| crystal | symmetry | case | theory | calculated bandgap [eV] | experiment |
|---|---|---|---|---|---|
| Y-Co-Pt compound Y2CoPt | P4/mmm | - | HSE | 0.00 | - |
| ordered Zr2Te2.5S0.5 | C2/m | (010) plane strained biaxially by -3% | GGA-PBEsol | 0.00 | - |
| C8H18N2O4 | C2/m | - | HSE06+D3(BJ) | 6.79 | - |
| C4H5IN2O | P-1 | (010) plane strained biaxially by -1.5% | HSE06+D3 | 4.66 | - |
| CoNi3Ge2 | P4mm | on the lattice of PtNi3Ge2 | GGA-PBEsol | 0.00 | - |
| PtSeTe | P3m1 | - | optB88-vdW | 0.00 | - |
| TlBa2O3F | P4/nmm | - | HSE | 1.16 | - |
| copper niobium oxide CuNbO3 | C2/m | - | r²SCAN | 1.26 | band gap = 2.0 eV |